HSE06 hybrid DFT gives AgP2 in P21/c a computed band gap of 1.20 eV.

r2SCAN meta-GGA predicts that ferroelectric TaLiO₃ has an enthalpy of formation of -2.95 eV/atom. As measured, TaLiO3 (R3c) has a formation enthalpy of -1416 kJ/mol (rhombohedral, powder, 298 K, oxide melt solution calorimetry with thermochemical cycle).

r2SCAN meta-GGA gives Al₂YC₂ in P-3m1, #164 an average volume per atom of 12.8 Å³ per atom.

HSE06, on the structure from r²SCANh gives layered perovskite Ti₂La₂O₇ in P2₁, #4 a HSE06 electronic dielectric constant of 4.74.

r2SCAN meta-GGA predicts that ZnHg₂MgSe₄ in I-42m, #121 has an average volume per atom of 26.9 Å³ per atom.

linear response in r²SCAN gives PdLaSi₃ in I4mm, #107 (spin-orbit: if heavy) an EPC constant λ of 0.42. Experiment gives PdLaSi3 (I4mm) an electron–phonon coupling constant of 0.51 (polycrystal, by McMillan's formula, from Tc and Debye temperature).

r²SCAN+rVV10 predicts that KTl2LaS3 in P21/m has a computed band gap of 1.86 eV.

r2SCAN meta-GGA predicts that GaZn₂Ni₂ in P-3m1, #164 has a theoretical density of 7.83 g cm⁻³, a signed distance to the hull of all other phases (positive above) of 73 meV per atom, a cohesive energy per atom of 3.25 eV/atom and a density of states at the Fermi level of 0.53 per eV per atom.

r2SCAN meta-GGA gives Pa₂CBi in R-3m, #166 an enthalpy of formation of -0.39 eV/atom.

DD-r²SCANH with spin-orbit coupling gives anatase-type SnO₂ an offset of the lowest direct gap above the band gap computed with DD-r²SCANH of 0.50 eV.

HSE06 with spin-orbit coupling predicts that Tl2O in P-3m1 has a computed band gap of 0.91 eV.

r2SCAN meta-GGA gives Ta₃ScO₆ in P-62m, #189 a bulk elastic modulus of 189 GPa.

r2SCAN meta-GGA gives BeTiSi in P6₃/mmc, #194 (spin-orbit: if heavy) a r2SCAN square-wire resistivity ρ (w = 8 nm, T = 300 K, any SOC correction included) of 29.0 μΩ·cm.

HSE06 hybrid DFT gives AlGa₃O₆ in R-3, #148 an average volume per atom of 9.3 Å³ per atom.

G₀W₀@r²SCAN predicts that Ga₂In₂ZnAs₄Te in Cm, #8 has an n-type Fermi surface complexity factor N_v*K* from G0W0 of 0.9, a m_e* (G0W0, lightest direction) of 0.06 mₑ, an electron effective mass m* from one-shot GW along the axis of largest mass of 0.06 mₑ, an assured G₀W₀ conduction-band complexity factor of 0.9 and an assured G0W0 electron DOS effective mass of 0.06 mₑ.

perturbation theory (r²SCAN) gives BiAsTe3 in R3m (temperature: 600, bands: hse06, carriers: holes, doping: 19) an ε_inf specified in the AMSET settings of 33.7.

r2SCAN meta-GGA gives GaScMnS₄ in Pnma, #62 an average volume per atom of 20.7 Å³ per atom.

Boltzmann equation in r²SCAN+rVV10, with Zn's mass set to 9 predicts that Be₂ZnSe₃ in Cc, #9 (temperature: 300, grain: 20, mass of: Zn, mass: 9.0) has a Tr(κ_ph)/3 at T = 300 K from the phonon Boltzmann equation at the r2SCAN level, with one atomic species assigned a different mass of 48.59 W m⁻¹ K⁻¹, a largest eigenvalue of κ_lat (r2SCAN, phonon BTE, T = 300 K, one element's mass altered) of 50.46 W m⁻¹ K⁻¹, a lattice thermal conductivity along the least conductive direction at 300 K (BTE, r2SCAN, one element's atomic mass modified) of 45.49 W m⁻¹ K⁻¹, a ratio of κ_ph along the most conductive direction to that along the least conductive at 300 K with one element assigned a different mass (Boltzmann transport, r²SCAN meta-GGA) of 1.11, a κ_lat (avg., isotopically pure, 300 K, r2SCAN-BTE, mass of one element modified) of 72.70 W m⁻¹ K⁻¹ and an average phonon linewidth-to-frequency ratio at 300 K from the r2SCAN Boltzmann transport equation with the mass of one element modified of 0.33 %.

r2SCAN meta-GGA predicts that BOF in Pbca has a shear modulus G of 36 GPa and an elastic modulus (E) of 81 GPa.

r2SCAN meta-GGA gives SnHgCu₄ in F-43m, #216 a computed band gap of 0.00 eV.

a learned potential, on a structure that the potential relaxed and DFT didn't gives Pt₃Bi₂O₇ in P1, #1 an equilibrium volume V_0 from ML force field relaxation only (no DFT relaxation) of 13.00 Å³ per atom, an energy of formation ΔE_f from a machine-learned interatomic potential at the geometry optimized with that potential rather than DFT of -0.769 eV/atom and a ML-potential decomposition energy (negative if stable, structure relaxed by the potential and not by DFT) of 77 meV per atom.

HSE06 with spin-orbit coupling predicts that WBi₄Ag₂O₁₀ in Pc, #7 has a HSE06 band-gap energy (SOC included) of 2.12 eV, a VBM spin splitting (HSE06) of 1 meV, a linear-in-k spin-splitting parameter of the valence band edge from HSE06 of 0.02 eV Å, a relative weight of the Rashba component in the HSE06 valence-band-edge spin texture of 0.00 %, a HSE06 spin splitting at the conduction band minimum of 0.000 meV and a HSE06 k-linear spin-splitting coefficient at the CBM of 0.08 eV Å.

DD-RSH-CAM with spin-orbit coupling predicts that γ-InSe in R3m has a computed DD-RSH-CAM minimum direct gap minus fundamental gap of 0.00 eV.

r²SCAN, Reuss's bound at 300 K gives PtHfO4 in P2/c a r2SCAN Reuss-averaged bulk modulus at 300 K of 213.0 GPa.

PBE0 gives LuCdF5 in Cc a static dielectric constant κ of 10.1.

HSE06 hybrid DFT predicts that CdCuKTe₂ in Pnma, #62 has a magnetic moment of 0.00 μB/atom.

HSE06 hybrid DFT gives ZnCoS2 in R3m a computed band gap of 2.55 eV.

r2SCAN meta-GGA predicts that KInBi3P in Pnma has an average volume per atom of 34.1 Å³ per atom.

r2SCAN meta-GGA predicts that a HgLi₂(22-43) slab in P6₂22, #180 has a workfunction of 3.31 eV.

r2SCAN meta-GGA predicts that BiAsO₄ in I4₁/amd, #141 has an average sound velocity v_m of 2.48 km/s, a maximum sound velocity over all directions of 6.58 km/s, a minimum sound velocity over all directions of 1.16 km/s, a polycrystalline acoustic impedance of 33.9 MRayl and a Cahill minimum thermal conductivity κ_min at 300 K of 0.82 W m⁻¹ K⁻¹.

r²SCAN, with a whole hole gives CoRh2O4 in Fd-3m (element: O, hole: whole) a position of the first maximum in the first derivative of the full-core-hole O K-edge XAS spectrum of 531.0 eV, a full-core-hole first-peak position in O 1s XAS of 531.6 eV, a σ_abs at the first O K-edge XAS peak (FCH) of 1.803 Mb and a position of the oxygen K-edge absorption maximum in the full core-hole (FCH) approximation of 531.6 eV.

r2SCAN meta-GGA gives La2YGa2Al3O12 in I41/acd an average volume per atom of 11.8 Å³ per atom.